Rh<sub>2</sub>AgZn<sub>3</sub> (Cmmm)
functional: HSE
calculated band gap: 0.00 eV

TiSn<sub>3</sub>S<sub>6</sub>Te<sub>2</sub> (P3m1)
functional: optPBE-vdW
density of states within about 0.4 eV of the Fermi level: 0.339 states/eV per atom

MgYPt<sub>4</sub> (F-43m)
functional: HSE
lowest optical phonon at the zone centre (negative if imaginary): 10.14 cm⁻¹

NbAg<sub>2</sub> (P6/mmm), pressure: 12 GPa
functional: HSE
volume: 16.0 Å³/atom

SiAsH (R3m)
functional: OFR2
remark: doubtful: it includes the strain energy of another functional's geometry
formation energy: -0.01 eV/atom

hexagonal barium chloride
functional: GGA-PBEsol
static dielectric constant: 11.6
expt.: BaCl2 (Pnma): static permittivity 11.4 (298 K, at 60 MHz)

tetragonal scheelite BiVO4 (I41/a), +2% biaxial strain in the (001) plane
functional: SG4
volume: 12.8 Å³/atom
expt.: unstrained BiVO4 (Pbcn): volume 13.51 Å³/atom (diffraction)

CdBi<sub>2</sub>PbO<sub>6</sub> (R3)
functional: HSE
volume: 15.5 Å³/atom

LuMoN<sub>3</sub> (Cmcm), at the lattice parameters of BiMoN<sub>3</sub>
functional: HSE
calculated smallest direct gap: 1.732 eV

Mo<sub>4</sub>Cu<sub>3</sub>Pt (Fmm2), at the lattice parameters of Mo<sub>4</sub>Ir<sub>3</sub>Pt
functional: LDA
density of states within about 0.2 eV of the Fermi level: 0.734 states/eV per atom

LaAlTe<sub>2</sub> (Pm), -2.4% uniaxial strain parallel to [001]
functional: r²SCAN+SOC
energy relative to the unstrained cell: 5.226 meV/atom
uniaxial stress, positive in tension: -2.376 GPa

Au<sub>2</sub>Pd<sub>2</sub>SnSb (R3m), at the lattice parameters of Au<sub>2</sub>In<sub>2</sub>SnSb
functional: HSE
calculated band gap: 0.00 eV

Hf<sub>4</sub>NiAl (I422)
functional: GGA-PBEsol
remark: without LO-TO splitting
highest zone-center phonon: 353 cm-1

InAlSb<sub>2</sub> (R3m), biaxially strained by -0.75% in the (0001) plane
functional: r²SCAN
volume: 31.9 Å³/atom

Cd<sub>3</sub>GeI<sub>8</sub> (R-3m), biaxially strained by +1% in the (0001) plane
functional: r²SCAN+rVV10
lattice constant a: 8.566 Å
lattice constant c: 20.62 Å
density: 5.418 g/cm³
mean distance to the nearest neighbour: 3.004 Å
shortest distance from Cd to its first shell of neighbours: 2.998 Å
longest distance from Cd to its first shell of neighbours: 3.007 Å

Al5AsSb4 (R3m)
functional: r²SCAN
volume: 28.1 Å³/atom

SrCuSi (P6<sub>3</sub>/mmc)
functional: GGA-PBEsol
density: 4.511 g/cm³
mean distance to the nearest neighbour: 2.658 Å
lattice constant a: 4.054 Å
lattice constant c: 9.271 Å
mean distance from the Si site to its 3 nearest neighbours: 2.341 Å

Ca<sub>2</sub>Ga<sub>3</sub>Al (Cm)
functional: HSE12
volume: 21.6 Å³/atom

Cs<sub>2</sub>Rb<sub>2</sub>OAt<sub>2</sub> (I4/mmm)
functional: r²SCAN+D3(BJ)
static dielectric constant: 6.7

BaNiIn (P6<sub>3</sub>/mmc)
functional: MACE-MPA-0 (machine-learned potential)
lowest optical phonon at the zone centre (negative if imaginary): 44.78 cm⁻¹

Ti<sub>2</sub>NiAg (P4mm)
functional: PET-OMat-S (machine-learned potential)
remark: without LO-TO splitting
highest zone-center phonon: 289 cm-1

Cu2CdGeTe4 (I-42m)
functional: evGW@r²SCAN
calculated smallest direct gap: 0.384 eV

Na<sub>4</sub>Be<sub>4</sub>AsP<sub>3</sub> (I4mm), pressure: 6 GPa
functional: HSEsol
calculated band gap: 2.12 eV

arsenopyrite-type RuSbS
functional: HSE
calculated band gap: 1.54 eV

SrZn<sub>2</sub>F<sub>6</sub> (P-31m), +1% uniaxial strain parallel to [1-100]
functional: PET-MAD-S 1.6 (machine-learned potential)
volume: 14.2 Å³/atom

Rb<sub>2</sub>ZnGeTe<sub>4</sub> (I-42m)
functional: GGA-PBEsol
electron effective mass: 0.31 m_e

HfO2 (Pca21), +2% biaxial strain in the (100) plane
functional: r²SCAN
volume: 11.4 Å³/atom
expt.: unstrained HfO2 (P21/c): volume 11.53 Å³/atom (diffraction)

SrVF<sub>6</sub> (R-3m)
functional: AM05+SOC
largest spin moment on one atom: 0.956 μB
largest orbital moment on one atom, in size: 0.090 μB

Re3Se4Te2 (P-3m1)
functional: PBEsol+SOC
density of states within about 0.2 eV of the Fermi level: 1.062 states/eV per atom
largest orbital moment on one atom, in size: 0.253 μB

LaNb<sub>2</sub>Al<sub>4</sub> (I4/mmm)
functional: r²SCAN
volume: 19.4 Å³/atom

Au<sub>3</sub>AlRh<sub>2</sub>S<sub>6</sub> (C2/m)
functional: LDA (VWN)
remark: doubtful: it includes the strain energy of another functional's geometry
energy of mixing from AuRhS2 and AuAlS2 in the R-3m structure: -32.18 meV/atom

Sr<sub>2</sub>PbSnO (P4/mmm)
functional: LDA
bulk modulus: 58 GPa